Computed values

HSE06@PBE run on CsCl (space group P63/mmc) finished: calculated band gap = 5.7 eV [experiment: CsCl (Pm-3m): band gap 8.1 eV]
PBEsol0 run on InB3P4 (space group P-43m) finished: calculated band gap = 1.3 eV
HSE06@PBE run on GeSn2N4 (space group P21/m, #11), at 5 gigapascals finished: calculated band gap = 2.1 eV
PBE+D3(BJ) run on Mo3WS8 (space group Imm2), +0.75% uniaxial strain along [001] finished: calculated band gap = 0.8 eV
GW (G0W0@PBE) run on MgGeN2 (magnesium germanium nitride) (space group P3m1, #156) finished: calculated band gap = 1.3 eV [experiment: MgGeN2 (Pna21): band gap 4.28 eV (film, optical transmittance)]
WC run on Y2GeSiO7 (space group Cm, #8) finished: calculated band gap = 4.3 eV
GLLB-SC run on SrZrO3 (strontium zirconate) (space group Amm2, #38) finished: calculated band gap = 6.5 eV
revTPSS run on ordered Sr0.5Ca0.5Hf0.5Zr0.5O3 (space group F-43m, #216) finished: calculated band gap = 3.6 eV
GLLB-SC run on MgZn2Te3 (space group Cm, #8), +1% axial strain in the [100] direction finished: calculated band gap = 2.1 eV
rVV10 run on Al2B2N3As (space group Pmm2, #25), at 4 gigapascals finished: calculated band gap = 0.7 eV
HSE03 run on alpha-quartz silica (space group P3221, #154), under biaxial strain of +1.5% in the (11-20) plane, other dimensions fixed finished: calculated band gap = 7.3 eV [experiment: unstrained SiO2 (quartz, P3121): band gap 9.0 eV (approximate)]
GLLB-SC run on chalcopyrite zinc tin phosphide (space group I-42d, #122), -3% axial strain in the [001] direction finished: calculated band gap = 1.6 eV [experiment: unstrained ZnSnP2 (I-42d): band gap 1.66 eV]
r2SCAN+rVV10 run on BiTaS2Se2 (space group P3m1), at 3 GPa finished: calculated band gap = 0.0 eV
PBEsol0 run on SnGeS2 (space group Pmn21), at 4 GPa finished: calculated band gap = 1.8 eV
PBEsol run on AuPd4In3 (space group P-6m2), at 5 GPa finished: calculated band gap = 0.0 eV
PBEsol run on W2MoSi6 (space group C222, #21), +1.6% biaxial strain parallel to (100) finished: calculated band gap = 0.0 eV
WC run on anatase-type iridium oxide finished: calculated band gap = 0.0 eV [experiment: IrO2 (rutile, P42/mnm): band gap 0 eV (metallic, no gap)]
HSE06@PBE run on spinel cadmium aluminate, -1.6% axial strain in the [001] direction finished: calculated band gap = 4.4 eV
WC run on TiTaCo6 (space group P4/mmm, #123) finished: calculated band gap = 0.0 eV
PBEsol0 run on zinc-blende cadmium selenide (space group F-43m, #216), +1.5% biaxial strain parallel to (111) finished: calculated band gap = 1.7 eV [experiment: unstrained CdSe (zincblende, F-43m): band gap 1.7 eV (300 K)]
r²SCAN run on HgGaSeTe (space group P4/mmm, #123) finished: calculated band gap = 0.0 eV
HSE06@PBE run on SnC (tin carbide) (space group P63mc, #186), +1% biaxial strain parallel to (0001) finished: calculated band gap = 1.5 eV
HSE06@PBE run on ordered Mg0.5Zn0.5O (space group P4mm, #99), +0.75% axial strain in the [001] direction finished: calculated band gap = 3.7 eV [experiment: Mg0.5Zn0.5O (alloy, P63mc): band gap 4.5 eV (film)]
MS2 run on Ru2PtAg (space group P3m1, #156), +3% biaxial strain parallel to (0001) finished: calculated band gap = 0.0 eV
r2SCAN0 run on Li2SbNbO6 (space group Amm2, #38) finished: calculated band gap = 4.2 eV
PBE+D4 run on InAuO (space group Cmme, #67) finished: calculated band gap = 0.0 eV
GW (G0W0@PBE) run on RbH (rubidium hydride) (space group Fm-3m, #225), lattice fixed to that of CsH finished: calculated band gap = 5.3 eV [experiment: unstrained RbH (Fm-3m): optical gap 4.91 eV (at an unstated temperature, by optical transmission)]
PBE+D3(BJ) run on TiSn3S3Se5 (space group P3m1, #156), -0.5% biaxial strain parallel to (0001) finished: calculated band gap = 0.2 eV
HSE06@PBE run on ZrSnS4, sheet, +1.6% uniaxial strain in its plane, at right angles to a shortest lattice vector finished: calculated band gap = 1.1 eV
PBE+D3(BJ) run on InN (indium nitride), +0.75% biaxial strain parallel to (0001) (remark: doubtful: so small a gap may close between the k-points) finished: calculated band gap = 0.0 eV [experiment: unstrained InN (P63mc): band gap 0.7 eV (approximate)]
revPBE run on ordered Zr0.5Ti0.5Si2 (space group Amm2, #38) finished: calculated band gap = 0.0 eV
LDA run on PbHgS2 (space group P-4m2, #115) finished: calculated band gap = 0.3 eV